DFT results

zirconium germanate (ZrGeO<sub>4</sub>) in Cmmm / MACE-MPA-0 (machine-learned potential) / bulk modulus K: 196 GPa; vs measured: ZrGeO4 (I41/a): bulk modulus = 238 GPa (high-pressure angle-dispersive powder X-ray diffraction)
ordered Sc<sub>0.5</sub>In<sub>0.5</sub>N in P4/mmm / PW91 / bulk modulus K: 179 GPa
YSc<sub>4</sub>InN<sub>6</sub> in C2/m / SevenNet-0 (machine-learned potential) / bulk modulus K: 189 GPa
ZrSc<sub>3</sub>N<sub>4</sub> in Pm-3m / PBEsol / bulk modulus K: 232 GPa
Ga<sub>8</sub>P<sub>3</sub>NAs<sub>4</sub> in R3m / GFN1-xTB (tight binding) / bulk modulus K: 64 GPa
B<sub>4</sub>PAs<sub>2</sub>Sb in R3m / PET-MAD-S 1.6 (machine-learned potential) / bulk modulus K: 134 GPa
PtMn in P4/mmm / r2SCAN (remark: not the ground state) / bulk modulus K: 184 GPa
As2 Ca1 Co1 Pd1 in No. 119 / MACE-MPA-0 (machine-learned potential) / bulk modulus K: 73 GPa
ordered TaSi<sub>0.5</sub>Ge<sub>0.5</sub> in Pmmm / MACE-MPA-0 (machine-learned potential) / bulk modulus K: 205 GPa
ordered GaP<sub>0.25</sub>As<sub>0.75</sub> in Amm2 / PBEsol / bulk modulus K: 73 GPa
sphalerite-type cadmium selenide / LDA / bulk modulus K: 63 GPa; vs measured: CdSe (wurtzite, P63mc): bulk modulus = 53 GPa
R8 germanium / PBEsol / bulk modulus K: 64 GPa; vs measured: Ge (Fd-3m): bulk modulus = 74.9 GPa (298 K)
LiScTa in P6<sub>3</sub>/mmc / PET-OMat-S (machine-learned potential) / bulk modulus K: 68 GPa
L12 TiPd<sub>3</sub> / PBEsol / bulk modulus K: 209 GPa
ordered W<sub>0.25</sub>Mo<sub>0.75</sub>N in P2/m / PET-MAD-S 1.6 (machine-learned potential) / bulk modulus K: 307 GPa
La<sub>2</sub>PbSnO<sub>6</sub> in R-3 / PBEsol / bulk modulus K: 93 GPa
ordered YSc<sub>0.5</sub>Ga<sub>0.5</sub>N<sub>2</sub> in I4/mmm / PBE / bulk modulus K: 159 GPa
L12 Pt<sub>3</sub>Sn / PBEsol / bulk modulus K: 233 GPa
silver (Ag) / LDA / bulk modulus K: 137 GPa; vs measured: bulk modulus = 103.6 GPa (fcc, 298 K)
Ba<sub>3</sub>In<sub>2</sub>O<sub>5</sub>Cl<sub>2</sub> in I4/mmm / PBEsol / bulk modulus K: 73 GPa
HfZrO<sub>3</sub>Se in Pmm2 / PBEsol / bulk modulus K: 68 GPa
ordered Sn<sub>0.5</sub>Ge<sub>1.5</sub>SiN<sub>4</sub> in Pm / PET-OMAD-S (machine-learned potential) / bulk modulus K: 164 GPa
ZrCrN2 in P-6m2 / PET-OMat-S (machine-learned potential) (remark: not the ground state) / bulk modulus K: 142 GPa
B2 MgAg / PBEsol / bulk modulus K: 74 GPa; vs measured: bulk modulus = 66 GPa